First-principles data

compound  symmetry  case  experiment  theory  remark  result
cubic perovskite lithium barium hydride  -  -  -  DFT (LDA)  -  G<sub>VRH</sub> 45.70 GPa; polycrystalline Young's modulus (Hill) 102.7 GPa; elastic constant C<sub>11</sub> 101.5 GPa; elastic constant C<sub>12</sub> 17.44 GPa; elastic constant C<sub>44</sub> 48.32 GPa
Ga<sub>3</sub>NO<sub>3</sub>  P6<sub>3</sub>/m, no. 176  -0.5% equibiaxial strain in (0001)  -  vdW-DF-C09  doubtful: the gap is so narrow that the bands may be crossed or inverted  calculated smallest direct gap 0.060 eV
Mn<sub>2</sub>AuZn  P4/mmm, no. 123  -  -  DFT-PBE  not the ground state  net magnetic moment μ 1.9 μB/atom
GeGa<sub>2</sub>Te<sub>4</sub>  R-3m, no. 166  -  -  r²SCAN+D3(BJ)  -  D(E) averaged from about 0.2 eV below to about 0.2 eV above E<sub>F</sub> 0.423 states/eV per atom
cubic CaZrO3  Pm-3m  -  volume 12.99 Å³/atom (diffraction)  rigid-ion Morse (force field)  -  average volume per atom 14 A^3/atom
WReS<sub>2</sub>Te<sub>2</sub>  P-6m2, no. 187  -  -  SCAN  -  D(E) averaged from about 0.2 eV below to about 0.2 eV above E<sub>F</sub> 0.402 states/eV per atom
hafnium orthosilicate (HfSiO<sub>4</sub>)  P-42<sub>1</sub>m, no. 113  P = 10 GPa  -  DFT (LDA)  -  hole conductivity effective mass (directional harmonic mean) 2.068 m0
In4YSc3N8  P3m1  -1% biaxial strain in the (11-20) plane  -  DFT-r2SCAN  -  average volume per atom 15 A^3/atom
Zr<sub>4</sub>VCr<sub>2</sub>N<sub>7</sub>  C2/m, no. 12  -  -  MACE-MPA-0 (machine-learned potential)  without LO-TO splitting  maximum zone-center phonon frequency (no LO-TO splitting) 538 1/cm
B<sub>3</sub>Sb<sub>2</sub>As  Imm2, no. 44  +1.5% equibiaxial strain in (001)  -  MACE-MPA-0 (machine-learned potential)  -  average volume per atom 17 A^3/atom
Al<sub>2</sub>NP  R3m, no. 160  -  -  rSCAN  -  calculated E<sub>gap</sub> 0.0 eV
LaScPb  I4/mmm, no. 139  -  -  DFT-PBE  -  D(E) averaged from about 0.2 eV below to about 0.2 eV above E<sub>F</sub> 1.504 states/eV per atom
CdZnTe<sub>2</sub>  P3m1, no. 156  -  -  bond-order (force field)  without LO-TO splitting  maximum zone-center phonon frequency (no LO-TO splitting) 225 1/cm
PtCu<sub>2</sub>  C2/m, no. 12  constrained to the PtNi<sub>2</sub> lattice  -  DFT-PBE  -  avg. NN distance r<sub>NN</sub> 2.530 Å; Cu-site bond length averaged over the 12 nearest neighbours 2.606 Å
BaPbSn<sub>2</sub>O<sub>6</sub>  I4mm, no. 107  constrained to the BaPbTi<sub>2</sub>O<sub>6</sub> lattice  -  DFT-PBEsol  -  avg. NN distance r<sub>NN</sub> 2.120 Å; Sn-site bond length averaged over the 5 nearest neighbours 1.979 Å
CsFe<sub>2</sub>F<sub>5</sub>  C2/c, no. 15  -  -  PBE+U  -  maximum spin magnetic moment on a single atom 3.780 μB